First-principles data

crystal & symmetry & system & experiment & method & remark & result \\
\hline
F interstitial in amorphous In-Ga-O (In:Ga = 1:1) & - & site where it relaxes to a fluoride ion in charge state -1, F coordinated to two Ga atoms at 1.96 and 1.96 Å, E$_F$ at the CBM, relative to ½F$_2$ & - & HISS & a learned potential made the glass; not checked against measurements; one site in one model & charged-state formation energy (q = -1) -3.20 eV \\
ScRh3B & Pm-3m & r2SCAN structure & - & r²SCAN + Boltzmann transport with a constant relaxation time & this method missed its lab check on Hall coefficients for a constant mean free path & ordinary Hall coefficient R$_0$ in the weak-field limit at 295 K (negative for electron-like carriers) 2.55 ×10⁻¹⁰ m³/C \\
C-doped antipolar orthorhombic Pbca Hf$_{0.5}$Zr$_{0.5}$O$_2$ with 3.12% of the cation sites occupied by C & - & fully relaxed, single Zr$_{16}$Hf$_{15}$CO$_{64}$ SQS & - & r²SCAN+rVV10 & - & O effective coordination number 3.3; mean bond distance of O to its bonded neighbours 2.095 Å \\
loss of one P atom from P(SiH$_3$) to give SiH$_3$ in the gas phase & - & - & - & PBE0-D3(BJ)//ωB97X-D3(BJ) & not checked against measurements & BDE(0 K) 2.70 eV \\
clean W(110) & - & reaction [C8H20NSi]* + Hf(NMe2)4 → NMe2* + [C8H20NSi]Hf(NMe2)3* (Hf(NMe2)4 = tetrakis(dimethylamido)hafnium) at a full inhibitor layer of butyl(dimethylamino)dimethylsilane (bound by SiMe2(nBu)(NMe2) → SiC8H20N* + ½ H2; 2.0 per nm²), less one molecule per cell,, A = 1.48 nm², P = 10 Pa & - & transition-state theory on optB88-vdW//r²SCAN+rVV10 & not checked against measurements; an unconfirmed saddle; with estimated vibrations & log10 of the site-normalised net rate (s⁻¹) at 150 °C, parallel reactions not considered -20.6; log10 of the site-normalised net rate (s⁻¹) at 250 °C, parallel reactions not considered -18.0; log10 of the site-normalised net rate (s⁻¹) at 350 °C, parallel reactions not considered -16.3 \\
bare a-Al$_2$O$_3$ & - & Cl atom (in Cl3Hf; bonded to Hf; Cl-Hf 2.35 Å) of reacted HfCl4 (split into Cl3Hf (on Al and O) and Cl (on Al)), adsorbed at an areal density of 0.90/nm² & - & r²SCAN ΔSCF on r²SCAN+rVV10 geometries & its lab check passed, but had no case like this; one small patch, and a learned potential made the glass; other products may be lower & Cl 2p3/2 binding energy (referenced to the vacuum level of the adsorbate-free surface, calibrated to one measured line) 204.99 eV \\
LaCuPb & #194 & r2SCAN-relaxed structure & - & r²SCAN + spin-orbit coupling + Boltzmann transport with a constant mean free path & the same calculation in r2SCAN missed its lab check; the mean Hall coefficient's sign depends on the scattering that is assumed; so anisotropic that a polycrystal's value can lie far from the mean & low-field ordinary Hall constant at 295 K for a field applied along the a direction (positive if hole-like) -17.5 ×10⁻¹⁰ m³/C; initial slope dρ_H/dB of the ordinary Hall resistivity at 295 K for B ∥ c (negative if electron-like) -7.16 ×10⁻¹⁰ m³/C; directionally averaged low-field Hall coefficient R$_0$ at T = 295 K -14.1 ×10⁻¹⁰ m³/C \\
Si(111) with a full monolayer of Cl, one bound to each top Si atom & - & Al atom (in C2H6Al; bonded to 2 C, and to Cl of the surface) of reacted AlMe3 (split into C2H6AlCl (with Cl from the slab, with no bond to the surface) and CH3 (on Si)), adsorbed at an areal density of 0.87/nm² & - & r²SCAN ΔSCF on r²SCAN+rVV10 geometries & not checked against measurements; other products may be lower & ΔBE(Al 2p3/2) vs. Al bonded to 3 C in AlMe3(g) -0.07 eV; initial-state part of the Al 2p3/2 shift (relative to Al bonded to 3 C in gaseous AlMe3) 1.14 eV; final-state (screening) part of the Al 2p3/2 shift (relative to Al bonded to 3 C in gaseous AlMe3) -1.21 eV \\
Ge(100)-(2×1) with the dangling bond of each dimer atom saturated by H & - & band of the Ge-H stretch of GeH bonded to three Ge (one mode per cell) at the reacting site after the step Ge-H* + HfCl4 → Ge-HfCl3* + HCl, lateral cell size 1.3 nm² & - & rev-vdW-DF2 & the product may have lower forms & average bond length for the stretching mode 1.560 Å \\
borophosphosilicate glass (BPSG) with 3 B and 2 P atoms per 14 Si atoms (Si$_{28}$B$_6$P$_4$O$_{75}$ cell) & - & reaction Si-O + NH3 → Si-NH2 + H-O of one molecule with one Si-O bond, at one 1.63 Å bond in a linkage with Si–O–P angle 151°, chosen for a low saddle-point energy, nearest neighbours 4 O for the attacked Si and 1 P plus 1 Si for the leaving O & - & transition-state theory on r²SCAN+rVV10 & not checked against measurements; the glass is a bond-switching model; rough, as the saddle's unstable mode wasn't resolved; no tunnelling or back reaction & pre-exponential factor including the ZPE term at 25 °C (log10 of the value in s⁻¹) 13.1; log10 of the first-order rate constant in s⁻¹ at 400 °C for a molecule adjacent to the bond 8.1; decadic logarithm of the rate in s⁻¹, normalised per bond, with the dissolved molecules in equilibrium with 1 bar of gas at 400 °C 3.2; pre-exponential factor including the ZPE term at 400 °C (log10 of the value in s⁻¹) 12.9; log10 of the first-order rate constant in s⁻¹ at 900 °C for a molecule adjacent to the bond 10.1; decadic logarithm of the rate in s⁻¹, normalised per bond, with the dissolved molecules in equilibrium with 1 bar of gas at 900 °C 4.0 \\
amorphous InGaZnO4 of low density (5.24 g/cm³) & - & O atom (bonded to 3 In and 1 Zn; 3.81 Å from the defect) at an O vacancy (charge +2; the missing O was bonded to 1 In, 1 Ga and 1 Zn; nearest metals In at 2.3 Å, Zn at 2.4 Å, Ga at 2.8 Å, In at 3.1 Å and Ga at 3.4 Å) & - & r²SCAN & not checked against measurements; a learned potential made the glass; without the cell's charged background, about 0.2 eV higher per unit of positive charge; with the core hole its sign may differ & ΔE$_B$(O 1s, initial state) with respect to the pristine-film O average 0.24 eV; initial-state ΔBE(O 1s) vs. the same atom without the defect 0.25 eV \\
amorphous Ga-Zn oxide (Ga:Zn = 1:2) & - & Ga atom (neighbours O at 1.92, 1.93, 1.95 and 1.97 Å; H at 1.68 Å; nearest metal Zn at 2.96 Å; 1.68 Å from the defect) at an O vacancy holding one H (charge +1; as H on metal; the missing O was bonded to 1 Ga and 3 Zn; nearest metals Ga at 1.8 Å, Zn at 1.9 Å, Zn at 2.4 Å, Zn at 3.0 Å and Zn at 3.2 Å) & - & r²SCAN & such values missed their lab check; a learned potential made the glass & ⁷¹Ga quadrupole coupling constant (C_Q) 16.0 MHz; electric field gradient asymmetry parameter 0.69 \\
gas-phase reaction SiH3(OH) → SiH2 + H2O & - & - & - & r²SCAN-D4//PBE0-D3(BJ) & not checked against measurements & ΔH$_{rxn}$ at 298 K 326.7 kJ/mol \\
gaseous FeH2(CO) & - & name: carbonyldihydridoiron & - & PBE0-D3(BJ)//ωB97X-D3(BJ) & not checked against measurements & vertical electron detachment energy of the anion 2.12 eV \\
Pca2₁ HfO$_2$ & - & ε$_{biax}$ = 0%, (011) film, monodomain, axes: 1 long, 3 along P (P = 0 in fluorite) & - & r²SCAN+rVV10 & not checked against measurements & piezoelectric modulus e$_{33}$ -1.40 C m⁻²; piezoelectric modulus e$_{31}$ -1.56 C m⁻²; piezoelectric modulus e$_{32}$ -1.44 C m⁻²; piezoelectric modulus e$_{15}$ -0.23 C m⁻²; piezoelectric modulus e$_{24}$ 0.64 C m⁻² \\
amorphous multicomponent oxide with In, Ga and Zn cations in a mole ratio of 1:3:6 & - & O atom (neighbours Zn at 1.85 Å (which has 3 O), Zn at 1.90 Å (4 O), Zn at 1.94 Å (4 O); 2.64 Å from the defect) at an O vacancy holding one H (charge +1; as H on metal; the missing O was bonded to 1 In, 1 Ga and 1 Zn; nearest metals Ga at 2.0 Å, Zn at 2.3 Å, In at 2.7 Å, Zn at 3.3 Å and Zn at 3.5 Å) & - & HSE06 ΔSCF on r²SCAN geometries & not checked against measurements; a learned potential made the glass; includes a lasting rearrangement of the glass; without the cell's charged background, about 0.2 eV higher per unit of positive charge & O 1s chemical shift in binding energy, referenced to the average of all O sites in the defect-free film -0.10 eV \\
alpha-quartz SiO$_2$ & - & P–vacancy complex (PSi–VO), charge -1, atom: Si with 4 O at 1.63 to 1.88 Å and 1 P at 2.33 Å, 1.2 Å from the defect & - & PBEsol ΔSCF on r²SCAN geometries & such values missed their lab check; the frozen core may make Si's shifts 10 to 20% too large & Si 2p binding energy shift with respect to the pristine bulk -1.76 eV \\
bare Si$_{0.5}$Ge$_{0.5}$(100) in the p(2×2) buckled-dimer reconstruction & - & PH3 adsorbed, lateral cell area: 1.22 nm² & - & r²SCAN+rVV10 & not checked against measurements; one random arrangement of the alloy & ΔE$_{ads}$ for the molecularly adsorbed state (negative = stable) -1.27 eV \\
(10$\bar{1}$4) MgCl$_2$ surface & - & reaction Mg(en)* + 2 Cl* → Mg vacancy + MgCl2(en)(g) (en = ethylenediamine) at a top Mg atom (originally bonded to 5 Cl), lateral cell area of 1.56 nm² & - & HSE06-D3(BJ)//r²SCAN+rVV10 & not checked against measurements & desorption energy of the volatile etch product 3.11 eV \\
cluster of 3 Bi atoms on a 1L h-BN sheet & - & lowest total energy among the structures sampled, no cluster-surface reaction & - & rev-vdW-DF2 & the same calculation in r2SCAN+rVV10 missed its lab check & average adatom–adatom binding energy per atom of the cluster, isolated-adatom reference (positive = attractive) 1.71 eV; detachment energy of one atom to an isolated adatom 2.22 eV; per-atom atomisation energy of the adsorbed cluster into gas-phase atoms, leaving the clean slab 1.89 eV \\
gaseous Al(iPr)Cl⁺ & - & singlet, cation of: chloro(isopropyl)aluminium & - & ωB97X-D3(BJ) & - & q$_{Hirshfeld}$(Al) 0.89 e; Hirshfeld charge q(iPr) 0.15 e; q$_{Hirshfeld}$(Cl) -0.04 e \\
reaction Ru(dmbd)(CO)3* → Ru(CH3C(CH)C(CH2)CH3)(CO)3* + H* on Ru(0001) precovered with 7.5 NH per nm² & - & 1.59 nm² cell, dmbd: 2,3-dimethylbutadiene & - & rev-vdW-DF2 & - & breaking C-H bond distance at the TS 1.56 Å; transition-state imaginary-mode wavenumber with immobile slab atoms, sign dropped 939 cm⁻¹; net Bader charge of the adsorbate at the transition state -1.22 e; change in forward activation energy on including zero-point energy -0.20 eV \\
SnTaS2 & P63/mmc & r2SCAN structure & - & r²SCAN + Boltzmann transport with a constant mean free path & not checked against measurements & orbital magnetoresistance with the field perpendicular to the current (three-axis average, field × mean free path = 100 T nm) 1.8 %; orbital magnetoresistance with the field perpendicular to the current (three-axis average, field × mean free path = 1000 T nm) 24 %; orbital LMR at B × MFP = 100 T nm (mean of three axes) 0.65 %; orbital LMR at B × MFP = 1000 T nm (mean of three axes) 4.7 % \\
bare TiSi$_2$ (001) substrate (C54 phase) & - & surface Ti atom (bonded to 8 Si, and to Cl of the adsorbate; level with the adsorbate-free surface's top heavy atom; one of 2 alike) beside reacted TaCl5 (split into Cl4Ta (on Si and Ti) and Cl (on Ti)), adsorbed at an areal density of 0.64/nm² & - & r²SCAN ΔSCF on r²SCAN+rVV10 geometries & its lab check passed, but had no case like this; the thin slab distorts; the surface is metastable, as it has a lower form; other products may be lower & binding energy offset of the titanium 2p3/2 photoemission peak from the substrate's own peak 0.61 eV; initial-state term of ΔE$_B$(Ti 2p3/2) relative to the substrate line 0.95 eV; final-state contribution to the Ti 2p3/2 core-level shift relative to the substrate peak -0.34 eV \\
an extra Rh atom in amorphous Ta4N & - & relaxed from the largest voids, mean over sites & - & RPBE on r²SCAN geometries & the same calculation in r2SCAN missed its lab check; a learned potential made the glass; single hops understate the barrier to diffusion & single-hop diffusion barrier, easiest hop 2.14 eV; transition-state solution energy for the easiest hop, relative to bulk rhodium 1.09 eV \\
A15 Mo$_3$Ge & #223 & - & a = 4.933 Å (polycrystal) & r²SCAN & - & cell parameter a 4.934 Å \\
gas-phase reaction AsCl2(NEtMe) → AsCl2 + NEtMe & - & - & - & a collision-limit estimate on ωB97M-V//PBE0-D3(BJ) & not checked against measurements & upper bound on log10(k∞/s⁻¹) at 200 °C -7.4; upper bound on log10(k∞/s⁻¹) at 300 °C -2.7; upper bound on log10(k∞/s⁻¹) at 400 °C 0.6 \\
amorphous In-Zn-O with In:Zn = 5:1 & - & O atom (bonded to 4 In at 2.18 to 2.50 Å), pristine, quenched model 2 & - & LAK on r²SCAN geometries & such values missed their lab check; a learned potential made the glass & electric quadrupole coupling constant C_Q of the O-17 nucleus 4.13 MHz \\
amorphous Si3N4 with 4.3 NH2 and 4.3 NH per nm² & - & reaction N-H* + RuCpEt(CO)2 → N-RuEt(CO)2* + CpH (RuCpEt(CO)2 = dicarbonyl(cyclopentadienyl)(ethyl)ruthenium) at a full inhibitor layer of acetic acid (bound by AcOH + NH2* → C2H3O2* + NH3; 4.3 per nm²), less one molecule per cell,, 1.16 nm² cell, gas at 10 Pa & - & transition-state theory on rev-vdW-DF2//r²SCAN+rVV10 & not checked against measurements; its edge-sharing tetrahedra may be unusually reactive; one patch of a glass that a learned potential made; the slab has a lower form; with estimated vibrations & base-10 logarithm of the unimolecular rate constant from the adsorbed state in s⁻¹ at 250 °C -10.4 \\
gaseous MgCl(SH) & - & name: chloro(sulfanyl)magnesium & - & ωB97X-D3(BJ) & - & harmonic frequency 1 of 6 (lowest to highest) 98 cm⁻¹; harmonic frequency 2 of 6 (lowest to highest) 109 cm⁻¹; harmonic frequency 3 of 6 (lowest to highest) 316 cm⁻¹; harmonic frequency 4 of 6 (lowest to highest) 542 cm⁻¹; harmonic frequency 5 of 6 (lowest to highest) 608 cm⁻¹; harmonic frequency 6 of 6 (lowest to highest) 2740 cm⁻¹ \\
Li$_2$AuSb & #216 & r2SCAN-relaxed structure & - & r²SCAN + spin-orbit coupling + Boltzmann transport with a constant mean free path & the same calculation in r2SCAN missed its lab check; the lattice has imaginary phonons at 295 K in one or more functionals & n$_H$(295 K) from the magnitude of the mean Hall coefficient 0.0656 ×10²² cm⁻³; Hall mobility per nanometre of carrier mean free path (T = 295 K) 7.49 cm2/V·s \\
substitutional Cl on the O site in amorphous In-Ga-O (In:Ga = 2:1) & - & in place of an O atom that had two Ga neighbors at 1.86 and 1.94 Å and one In neighbor at 2.26 Å & - & DD-PBE0 & a learned potential made the glass; not checked against measurements; one site in one model & V_O filling energy per ½Cl$_2$ (charge 0 vacant, +1 occupied, ε$_F$ at the CBM, negative if energy is released) -2.33 eV; V_O filling energy per ½Cl$_2$ (charge +2 vacant, +1 occupied, ε$_F$ at the CBM, negative if energy is released) -1.35 eV \\